Calculated properties

Within BEEF-vdW, LiO2Cl in Cmcm (at 3 GPa) is found to have a mean atomic volume of 14 Å3/atom. In the lab, LiO2Cl (P42/ncm) at ambient pressure shows a volume of 14.35 Å³/atom (293 K, diffraction).

Within rev-vdW-DF2, LuSeF in P4/nmm is found to have a mean atomic volume of 17 Å3/atom.

Within r²SCAN, ZnCd3STe3 in R3m (-1.5% biaxial strain in the (11-20) plane) is found to have a mean atomic volume of 30 Å3/atom.

Within SevenNet-l3i5 (machine-learned potential), Mg2Cd3Se2Te3 in Imm2 is found to have a mean atomic volume of 33 Å3/atom.